Simulation summary

formula	symmetry	case	experiment	functional	remark	average volume per atom [Å³/atom]
Ti3PtS8	R-3m	-	-	r²SCAN+D3(BJ)	-	19.5
YFeTl5	I4/mmm	-	-	MACE-MPA-0 (machine-learned potential)	-	25.4
Na4In4As3P	P1	-	-	DFT-HSE06	-	26.6
Hg3S2Te	Imm2	-	-	DFT-r2SCAN	-	29.0
Al3Sb2As	Cmcm	+1.2% uniaxial strain along [001]	-	DFT-PBEsol	-	21.5
In2Ga2ZnCuO8	Pm	-1% uniaxial strain parallel to [010]	-	DFT-r2SCAN	-	11.6
LiMgAg2Au3	C2	-	-	MACE-MPA-0 (machine-learned potential)	-	19.2
L11 PtCo	R-3m	-	PtCo (P4/mmm): volume 13.34 Å³/atom (diffraction)	SevenNet-l3i5 (machine-learned potential)	-	13.7
IrPt2Al4	C2/m	-	-	DFT-PBEsol	-	15.4
C38H22	P21/c	at 0.5 GPa	C38H22 (P21/c) at ambient pressure: volume 10.64 Å³/atom (173 K, diffraction)	r²SCAN+D3(BJ)	-	9.8
InAu2Sb	P4/mmm	+0.5% uniaxial strain parallel to [100]	-	DFT-r2SCAN	-	23.0
ordered Mg0.4Zn0.6S	Imm2	-1% uniaxial strain parallel to [010]	-	DFT-HSE06	-	20.9
RbAu2PSe4	I222	-	-	PET-MAD-S 1.6 (machine-learned potential)	-	29.3
La4NbAs2Te	P2/m	-	-	DFT-r2SCAN	-	30.9
Mn3CuAl4	Pmmm	+2.4% biaxial strain in the (001) plane	-	DFT-PBEsol	-	12.9
hexagonal SrNiO3	P6_3/mmc	at 9 gigapascals	-	rev-vdW-DF2	-	11.1
Mn5Fe3	Cmmm	-	-	DFT-r2SCAN	doubtful	14.0
Ag3P11	Cm	-2% equibiaxial strain in (100)	unstrained Ag3P11 (Cm): volume 20.31 Å³/atom (diffraction)	PET-OMat-S (machine-learned potential)	-	20.2
Ga5PAs4	Imm2	+1.5% biaxial strain in the (001) plane	-	DFT-PBEsol	-	22.5
D019 V3Sn	P6_3/mmc	-1% equibiaxial strain in (0001)	unstrained V3Sn (P63/mmc): volume 15.99 Å³/atom (diffraction)	PET-MAD-S 1.6 (machine-learned potential)	-	15.2
ZnCdAl4O8	F-43m	at 8 GPa	-	MS1	-	9.7
C4H7BrINTe2	Cc	-	-	DFT-HSE06	-	18.5
SrAgAs	P-6m2	-	SrAgAs (P63/mmc): volume 24.55 Å³/atom (diffraction)	DFT-PBEsol	-	24.5
SrCa2TeN4	Pmn2_1	-	-	vdW-DF2	-	20.0